Simulation summary

AlBNAs [R3m]
functional: DFT (r2SCAN)
average volume per atom: 12.9 Å^3/atom

BaSr2Zr3O9 [Cmmm]
functional: DFT-PBE
volumetric mass density: 5.485 g/cm³
nearest-neighbor distance averaged over all atoms: 2.256 Å
a-axis lattice constant: 5.932 Å
b-axis lattice constant: 17.78 Å
cell parameter along the c axis: 4.192 Å
mean bond length between the Zr site and its 6 nearest neighbours: 2.096 Å

ordered NiGe0.25Si0.75 [Pm], -3% equibiaxial strain in (001)
functional: r²SCAN+rVV10
calculated electronic band gap: 0.00 eV

rubidium bichromate [C2/c], -1.5% axial strain in the [010] direction
functional: DFT (LDA)
strain energy: 0.705 meV per atom
uniaxial tensile stress (negative in compression): -0.637 GPa

ordered Hf0.5Ti0.5B [R-3m], at the lattice parameters of HfTiC2
functional: DFT-PBE
ab-plane ρ × λ: 7.897 10⁻¹⁶ Ω m²
(ρλ)_c: 8.054 10⁻¹⁶ Ω m²

Pt3Cd7 [Im-3m]
functional: PET-OMAD-S (machine-learned potential)
polycrystalline shear modulus in the Voigt-Reuss-Hill approximation: 16.69 GPa
aggregate Young's modulus Y (VRH): 47.14 GPa
C11: 120.1 GPa
C12: 73.72 GPa
C44: 13.37 GPa
Poisson's ratio from the Hill-averaged bulk and shear moduli: 0.412

ordered W0.5Mo0.5S2, 2D slab, ε_xx = +2%, other strain components zero, x ∥ shortest lattice vector
functional: AM05
ionization potential (IP): 5.77 eV

ordered CdSe0.5Te0.5 [P3m1], +1.5% equibiaxial strain in (0001)
functional: DFT-PBEsol
average volume per atom: 31.4 Å^3/atom

In4GaAl3N8 [Cm]
functional: PET-OMat-S (machine-learned potential)
average volume per atom: 13.3 Å^3/atom

zinc-blende GaAs [F-43m], +0.75% biaxial strain in the (110) plane
functional: bond-order (force field)
average volume per atom: 22.9 Å^3/atom
experiment: unstrained GaAs (F-43m): volume 22.59 Å³/atom (diffraction)

defect pyrochlore silver tantalate, -1.2% equibiaxial strain in (110)
functional: DFT-PBEsol
calculated electronic band gap: 0.82 eV

WTiC [R3m]
functional: PET-MAD-S 1.6 (machine-learned potential)
bulk modulus B_0: 230 GPa